{"compound": "(110)-oriented MgHfN2 surface", "space_group": "I-42d, #122", "system": "8.6-Å-thick slab", "method": "HSE06@PBE", "ionization potential [eV]": 4.7}
{"compound": "(111)-oriented vacancy-ordered double perovskite Cs2HfCl6 surface", "system": "17.8-Å-thick slab", "method": "DFT-PBEsol", "ionization potential [eV]": 6.8}
{"compound": "TiMoTe2Se2", "system": "2D form", "method": "DFT-PBE", "enthalpy of mixing from the two-dimensional end members TiMoSe4 and TiMoTe4 of the same structure type [meV per atom]": -7.737}
{"compound": "Cd4Te3Se", "space_group": "P-43m", "method": "DFT (r2SCAN)", "cell volume per atom [A^3/atom]": 34}
{"compound": "HfTi2Nb3C3N3", "space_group": "Cm, #8", "method": "DFT-PBEsol", "ΔH_f [eV atom⁻¹]": -1.2}
{"compound": "fluorite-type CoSi2", "space_group": "Fm-3m", "system": "(111) surface, 12.2 Å film", "method": "DFT-PBE", "WF [eV]": 4.9, "lab value": "CoSi2 (Fm-3m): work function 4.77 eV (photoemission in ultrahigh vacuum)"}
{"compound": "NiFe", "space_group": "P4mm, #99", "system": "substitutional Al on the Fe site (site 1 of 4), dopant: Al, 6.25%", "method": "DFT-PBE", "a [Å]": 2.515, "cell length c [Å]": 14.35, "⟨d_NN⟩ (dopant site, 12-fold coordination) [Å]": 2.546, "atomic volume change ΔΩ/Ω_0 [%]": 0.358}
{"compound": "PtAsCu6", "space_group": "Fm-3m, #225", "system": "substitutional Pd on the Pt site, 1/4 substitution", "method": "DFT-PBEsol", "electronic DOS in a window of about ±0.4 eV centered on the Fermi energy [states/eV per atom]": 0.338}
{"compound": "ordered Ge0.5Si0.5O2", "space_group": "P2_1/c, #14", "method": "DFT-PBEsol", "a [Å]": 5.133, "lattice constant b [Å]": 4.333, "cell length c [Å]": 5.135}
{"compound": "In5GaSe6", "space_group": "Cm, #8", "method": "PET-OMAD-S+D3(BJ) (machine-learned potential)", "lowest q = 0 optical phonon frequency ν_opt (minus sign if imaginary) [cm-1]": 34.50}
{"compound": "(010)-oriented ordered Hf0.5Ti0.5S2 surface", "space_group": "Pc, #7", "system": "11.9-Å-thick slab", "method": "PET-OMat-S (machine-learned potential)", "surface energy per unit area [J/m²]": 0.3}
{"compound": "InSbSeTe2", "space_group": "R3m, #160", "method": "DFT (LDA)", "remark": "doubtful: it includes the strain energy of another functional's geometry", "ΔH_f [eV atom⁻¹]": -0.3}
{"compound": "rock salt HfN", "space_group": "Fm-3m, #225", "method": "DFT (r2SCAN)", "ν_H": 0.253, "polycrystalline longitudinal sound velocity [km/s]": 6.063, "polycrystalline shear wave velocity [km/s]": 3.486, "Debye temperature from elastic wave velocities [K]": 509.4, "lab value": "Poisson's ratio 0.28 (sound velocity), Debye temperature 291 K (NaCl type, 298 K, diffraction, X-ray Debye-Waller factors)"}
{"compound": "orthorhombic NiGe", "space_group": "Pnma", "system": "(001) surface, 5.7 Å film", "method": "DFT-PBEsol", "electronic DOS in a window of about ±0.2 eV centered on the Fermi energy [states/eV per atom]": 0.561}
{"compound": "B1 CsI", "method": "LDA (VWN)", "computed smallest valence-to-conduction band gap at the same k-point [eV]": 3.550, "lab value": "CsI (CsCl type, Pm-3m): band gap 6.1 eV (mostly low-temperature values)"}
{"compound": "θ-TaN", "method": "SevenNet-l3i5 (machine-learned potential)", "cell volume per atom [A^3/atom]": 11, "lab value": "volume 10.78 Å³/atom (diffraction)"}
{"compound": "BaSr2Ca15", "space_group": "C2/m, #12", "method": "DFT-PBE", "electronic DOS in a window of about ±0.4 eV centered on the Fermi energy [states/eV per atom]": 1.242, "ΔE_mix vs. C2/m SrCa5 and C2/m BaCa5 [meV per atom]": -0.005}
{"compound": "ordered Cd0.25Hg0.75Te", "space_group": "P-43m, #215", "method": "PET-MAD-S 1.6 (machine-learned potential)", "cell volume per atom [A^3/atom]": 35}
{"compound": "ordered SnSe1.75S0.25", "space_group": "R3m, #160", "method": "DFT-PBE", "remark": "doubtful: the gap is so narrow that the bands may be inverted", "hole effective mass m_h* harmonically averaged over directions [m_0]": 0.610}
{"compound": "(001)-oriented Ta2NbSi6 surface", "space_group": "C222, #21", "system": "13.2-Å-thick slab", "method": "DFT-PBEsol", "remark": "doubtful: it includes the strain energy of another functional's geometry", "surface energy per unit area [J/m²]": 2.7}
{"compound": "Si2GeO6", "space_group": "C222, #21", "method": "DFT-PBEsol", "remark": "doubtful: it includes the strain energy of another functional's geometry", "ΔE_mix vs. P6422 SiO2 and P6422 GeO2 [meV per atom]": 3.164}
{"compound": "AgIn3", "space_group": "P6_3/mmc, #194", "method": "DFT-PBEsol", "electronic DOS in a window of about ±0.4 eV centered on the Fermi energy [states/eV per atom]": 0.414}
{"compound": "(110)-oriented InSb surface", "system": "4.6-Å-thick slab", "method": "DFT (r2SCAN)", "mean NN distance [Å]": 2.793, "film thickness measured between the outermost atomic centers [Å]": 2.950, "separation of the closest pair of atoms [Å]": 2.793}
{"compound": "SnSi2Ge3", "space_group": "P3m1, #156", "system": "substitutional Al on the Sn site (site 1 of 2), 1/8 substitution", "method": "DFT (r2SCAN)", "remark": "doubtful: the moment doesn't fit the electron count, so bands are partly filled on this k-mesh", "total spin moment m_s of the cell [Bohr magnetons]": 0.603, "largest on-site spin moment [Bohr magnetons]": 0.027}
{"compound": "ordered In0.75Ga0.25P", "space_group": "Pmm2, #25", "system": "substitutional Pb on the In site (site 2 of 2), +1.5% biaxial strain in the (001) plane, 1/12 doping", "method": "DFT-PBEsol", "a [Å]": 4.134, "lattice constant b [Å]": 8.286, "cell length c [Å]": 5.728, "⟨d_NN⟩ (dopant site, 4-fold coordination) [Å]": 2.695, "atomic volume change ΔΩ/Ω_0 [%]": 0.901}
{"compound": "In2GaAlO6", "space_group": "P-6m2, #187", "system": "neutral native Al interstitial, 30-atom cell, chemical potentials of the pure elements", "method": "SevenNet-l3i5 (machine-learned potential)", "defect formation enthalpy ΔH_f [eV]": 1.2}
{"compound": "Cd2In2O5", "space_group": "P-3m1", "system": "sheet, 1 layer", "method": "SevenNet-0+D3(BJ) (machine-learned potential)", "cleavage energy E_cl [J/m²]": 0.4}
{"compound": "NbMoCN", "space_group": "P3m1, #156", "system": "neutral Nb on the Mo site, 36-atom cell, chemical potentials of the pure elements", "method": "DFT-PBE", "defect formation enthalpy ΔH_f [eV]": -0.7}
{"compound": "CdZn2O3", "space_group": "P3m1, #156", "system": "neutral vacancy on the O sublattice (next to 4 Zn), simulation box of 24 atoms", "method": "DFT-PBE", "mean outward relaxation of the nearest neighbours around the defect [Å]": -0.100, "maximum host-atom displacement [Å]": 0.286}
{"compound": "(100)-oriented ordered Zr0.5Ti0.5O2 surface", "space_group": "Pmma, #51", "system": "5.8-Å-thick slab", "method": "DFT-PBEsol", "mean NN distance [Å]": 1.914, "film thickness measured between the outermost atomic centers [Å]": 4.969, "separation of the closest pair of atoms [Å]": 1.790}
{"compound": "(100)-oriented Si3GeSn2 surface", "space_group": "Imm2, #44", "system": "hydrogen-terminated film, 4.2 Å thick", "method": "hybrid DFT (HSE06)", "computed energy gap [eV]": 2.1}
{"compound": "ordered Ta0.25Nb0.75N", "space_group": "Cm, #8", "system": "neutral vacancy on the Nb sublattice (site 2 of 3), simulation box of 24 atoms", "method": "DFT (r2SCAN)", "electronic DOS in a window of about ±0.4 eV centered on the Fermi energy [states/eV per atom]": 0.200}